Calculated properties

When Ti$_4$PbSiC$_2$ (#187) is calculated with HSE12s, the density of states within about 0.2 eV of the Fermi energy is 0.322 states/eV per atom.
When Mn4NbPtC2 (Immm) is calculated with PBEsol, the density of states within about 0.2 eV of the Fermi energy is 1.002 states/eV per atom, the spin polarization near the Fermi level is -5.60 % and the maximum local spin moment is 0.332 μ_B.
We ran r2SCAN+SOC on PuIr$_3$B$_2$ (#191) and found that its density of states within about 0.2 eV of the Fermi energy is 0.590 states/eV per atom, its maximum local spin moment is 5.109 μ_B and its largest single-atom μ$_{orb}$ (magnitude) is 1.833 μ_B.
We ran optPBE-vdW on AuSbO$_2$ (#194) and found that its density of states within about 0.2 eV of the Fermi energy is 0.066 states/eV per atom.
We ran PBEsol on NbPtCu4 (F-43m) (+1.2% biaxial strain in the (001) plane) and found that its density of states within about 0.2 eV of the Fermi energy is 0.605 states/eV per atom, its elastic strain energy is 3.683 meV atom⁻¹ and its average in-plane stress (tensile positive) is 3.913 GPa.
When NpP (#194) is calculated with PBEsol+SOC, the density of states within about 0.2 eV of the Fermi energy is 1.554 states/eV per atom, the maximum local spin moment is 3.170 μ_B, the largest single-atom μ$_{orb}$ (magnitude) is 2.684 μ_B and the total energy with respect to the NaCl-type structure is 216.1 meV atom⁻¹. In experiments on NpP (NaCl type, Fm-3m), the ordered moment is 2.3 μB (for Np, larger of two moments in 3+3- structure).
When AlB3N3As (Pm) is calculated with OFR2, the density of states within about 0.2 eV of the Fermi energy is 0.139 states/eV per atom.
We ran r2SCAN on CaRhCoP$_2$ (#119) (under 4 GPa pressure) and found that its density of states within about 0.2 eV of the Fermi energy is 0.443 states/eV per atom, its spin polarization near the Fermi level is 25.48 % and its maximum local spin moment is 1.022 μ_B.
We ran OFR2 on Sn2TiSe5Te (P3m1) and found that its density of states within about 0.2 eV of the Fermi energy is 0.232 states/eV per atom.
We ran PBEsol on Fe4Ni2GaGe (P-4m2) and found that its density of states within about 0.2 eV of the Fermi energy is 0.755 states/eV per atom, its spin polarization near the Fermi level is -36.60 % and its maximum local spin moment is 2.602 μ_B.
When layered perovskite Sr$_2$MoO$_4$ is calculated with LDA, the density of states within about 0.2 eV of the Fermi energy is 0.365 states/eV per atom.
We ran PBEsol on CoCuSn$_6$ (#148) and found that its density of states within about 0.2 eV of the Fermi energy is 0.567 states/eV per atom.
We ran MS-PBEl on Fe$_3$Sn (#194) (cell parameters taken from Fe$_3$Ga) and found that its density of states within about 0.2 eV of the Fermi energy is 0.468 states/eV per atom, its spin polarization near the Fermi level is -11.59 % and its maximum local spin moment is 2.149 μ_B. In experiments on unstrained Fe3Sn (D0_19, P63/mmc), the ordered moment is 2.27 μB (for Fe, 77 K).
When TaGeW2Si2 (Amm2) (at 20 GPa) is calculated with PBEsol, the density of states within about 0.2 eV of the Fermi energy is 0.544 states/eV per atom.
We ran TM on Au$_5$Zn (#189) and found that its density of states within about 0.2 eV of the Fermi energy is 0.276 states/eV per atom.
We ran rSCAN on Cd$_3$PbSe$_4$ (#221) and found that its density of states within about 0.2 eV of the Fermi energy is 0.128 states/eV per atom.
We ran r2SCAN on ZnO$_2$ (#136) (remark: doubtful) and found that its density of states within about 0.2 eV of the Fermi energy is 0.800 states/eV per atom.
We ran PBEsol on HfCo$_4$Al$_5$ (#123) and found that its density of states within about 0.2 eV of the Fermi energy is 0.437 states/eV per atom.
We ran HSE12 on LaYRe$_2$CSi$_2$ (#8) and found that its density of states within about 0.2 eV of the Fermi energy is 0.388 states/eV per atom.
We ran WC on TiOsFeAl (#216) (+2.4% isotropic strain within the (001) plane) and found that its density of states within about 0.2 eV of the Fermi energy is 0.766 states/eV per atom, its Fermi-surface average of v$_F$ is 2.588 10⁵ m/s, its spin polarization near the Fermi level is -70.61 % and its maximum local spin moment is 1.018 μ_B.
When V$_2$PdCu (#123) (strained +4.5% in shear between [001] and [110]) is calculated with mBEEF, the density of states within about 0.2 eV of the Fermi energy is 0.812 states/eV per atom, the Fermi-surface average of v$_F$ is 3.342 10⁵ m/s, the elastic strain energy is 10.10 meV atom⁻¹ and the tangential stress is 5.491 GPa.
When Ta3W3Mo2 (Immm) (+2.4% uniaxial strain along [001]) is calculated with WC, the density of states within about 0.2 eV of the Fermi energy is 0.494 states/eV per atom.
When PtAs$_2$O$_2$ (#166) is calculated with rSCAN (remark: doubtful), the density of states within about 0.2 eV of the Fermi energy is 0.349 states/eV per atom.
When VRu (Imma) is calculated with PBEsol, the density of states within about 0.2 eV of the Fermi energy is 0.896 states/eV per atom, the Fermi-surface average of v$_F$ is 3.639 10⁵ m/s, the VRH shear modulus G is 117.6 GPa, the E$_{Hill}$ is 308.2 GPa, the total energy with respect to the CsCl structure type is 6.94 meV atom⁻¹ and the Poisson's ratio (Hill) is 0.310.
We ran r2SCAN on Ge$_2$Ga$_2$Te$_5$ (#164) and found that its density of states within about 0.2 eV of the Fermi energy is 0.337 states/eV per atom.
When Ti$_3$Ga$_3$Al$_2$ (#47) is calculated with r2SCAN+SOC, the density of states within about 0.2 eV of the Fermi energy is 0.491 states/eV per atom.
We ran r2SCAN+rVV10 on Hf$_3$Pt (#63) and found that its density of states within about 0.2 eV of the Fermi energy is 1.033 states/eV per atom.
When Be$_4$ZnTe$_5$ (#166) is calculated with r2SCAN, the density of states within about 0.2 eV of the Fermi energy is 0.299 states/eV per atom.
When FePt$_6$Pd (#123) is calculated with WC, the density of states within about 0.2 eV of the Fermi energy is 1.073 states/eV per atom, the spin polarization near the Fermi level is -7.23 % and the maximum local spin moment is 3.209 μ_B.
We ran TASK on a 2D sheet of WReSeS$_3$ (+2% uniaxial strain along the shortest lattice vector) and found that its density of states within about 0.2 eV of the Fermi energy is 0.520 states/eV per atom.
We ran r2SCAN-L on MoCuO4 (Cmmm) and found that its density of states within about 0.2 eV of the Fermi energy is 0.125 states/eV per atom, its spin polarization near the Fermi level is 31.79 % and its maximum local spin moment is 0.558 μ_B.
When D019 Fe3Ge (P63/mmc) (+2.4% uniaxial strain along [0001], other dimensions held) is calculated with LDA, the density of states within about 0.2 eV of the Fermi energy is 0.935 states/eV per atom, the spin polarization near the Fermi level is -21.17 % and the maximum local spin moment is 2.025 μ_B. In experiments on unstrained Fe3Ge (hexagonal kagome, Mn3Sn type, P63/mmc), the ordered moment is 2 μB (for Fe).